DFT results

GGA-PBE gives spinel MgGa2O4 (Fd-3m) (-1% biaxial strain in the (001) plane) a D_calc of 5.043 g/cc, an average nearest-neighbor distance of 1.993 angstrom, a minimum first-shell distance around Ga of 2.014 angstrom, a longest Ga–X distance (X = first-shell neighbor) of 2.037 angstrom and a perpendicular strain ε_⊥ along the (001) normal of 1.200 %. Experimentally, unstrained MgGa2O4 (spinel, Fd-3m) has a density of 5.298 g/cm³ (X-ray density).

GGA-PBEsol predicts that Ag2SrSi2 (I4/mmm, tetragonal) has a D_calc of 6.105 g/cc, an average nearest-neighbor distance of 2.631 angstrom, an a of 4.342 angstrom, a c lattice constant of 10.38 angstrom and a ⟨d⟩ from the Sr site to its 16 NNs of 3.334 angstrom. When it is measured, the density is 5.94 g/cm³ (ThCr2Si2 type, X-ray density, X-ray diffraction) and a = 4.38, c = 10.48 Å.

DFT-LDA predicts that In2GaAs2Sb (P3m1, trigonal) has a D_calc of 5.712 g/cc, an average nearest-neighbor distance of 2.561 angstrom, an a of 4.269 angstrom, a c lattice constant of 10.52 angstrom and a ⟨d⟩ from the In site to its 4 NNs of 2.673 angstrom.

rev-vdW-DF2 predicts that GaP (P63/mmc) has a D_calc of 3.383 g/cc, an average nearest-neighbor distance of 2.257 angstrom, an a of 3.909 angstrom and a ⟨d⟩ from the Ga site to its 3 NNs of 2.257 angstrom. When GaP (F-43m) is measured, the density is 4.1297 g/cm³ (single crystal, 300 K).